DFT results

Task: estimate the PET-OMat-S (machine-learned potential) result for Ag3CuMgSc (R3m).
Answer: S-wave velocity of the polycrystalline material 2.093 km/s and Debye characteristic temperature from elastic data 264.9 K

Q: What does rSCAN give for Al2Pd (Fm-3m)?
A: The density of states N(E) averaged over approximately E_F ± 0.2 eV is 0.368 states/eV per atom and the ⟨v_F⟩ is 11.07 10⁵ m/s.

Task: estimate the hybrid DFT (HSE06) result for Cs2N2Se (R-3m).
Answer: volume 32 Å3/atom

Task: estimate the DFT-PBEsol result for Ga2AlB2P5 (R3m) (remark: without LO-TO splitting).
Answer: ω_max(Γ) 749 cm⁻¹

Q: What does PBE0 give for ordered Ba0.8Ca0.2Te (I4/mmm) ((110)-plane biaxial strain: +2.4%, cell clamped out of plane) (remark: without LO-TO splitting)?
A: The ω_max(Γ) is 151 cm⁻¹.

Q: What does hybrid DFT (HSE06) give for rock-salt lead monoselenide (Fm-3m)?
A: The calculated band gap E_g is 0.7 eV.
Measurements on it find a band gap of 0.27 eV (halite).

Q: What does DFT (r2SCAN) give for O5Sc2Ti (Cmc21)?
A: The softest optical mode frequency at q = 0 (negative if unstable) is 45.77 cm⁻¹.

Q: What does DFT (r2SCAN) give for B2CTe (I-42d) (under 5 GPa pressure)?
A: The volume is 11 Å3/atom.

Q: What does DFT-PBEsol give for CuPd3Zn2 (P4/mmm)?
A: The volume is 13 Å3/atom.

Q: What does DFT-PBEsol give for alpha-elemental boron?
A: The volume is 7 Å3/atom.
Measurements on B (R-3m) find a volume of 7.32 Å³/atom (diffraction).

Task: estimate the hybrid DFT (HSE06) result for AlNiSb (F-43m).
Answer: calculated band gap E_g 0.0 eV

Task: estimate the PET-OMat-S (machine-learned potential) result for LaTi2Zn4 (I4/mmm).
Answer: heat of formation -0.3 eV atom⁻¹

Task: estimate the HSEsol result for Co3Ge4La2Mn (C222) (remark: doubtful: the cell and its end members may not have kept one structure).
Answer: energy of mixing ΔE_mix (reference states: LaMn2Ge2 and LaCo2Ge2, both in space group I4/mmm) -98.41 meV per atom

Task: estimate the rVV10 result for Sb4Se4BrCl3 (Cm).
Answer: heat of formation -0.6 eV atom⁻¹

Task: estimate the hybrid DFT (HSE06) result for NiCu3 (I4/mmm).
Answer: density of states N(E) averaged over approximately E_F ± 0.2 eV 0.275 states/eV per atom and ⟨v_F⟩ 9.057 10⁵ m/s

Task: estimate the mBEEF result for Au4HfY (P4/mmm) (remark: doubtful: it includes the strain energy of another functional's geometry).
Answer: heat of formation -0.8 eV atom⁻¹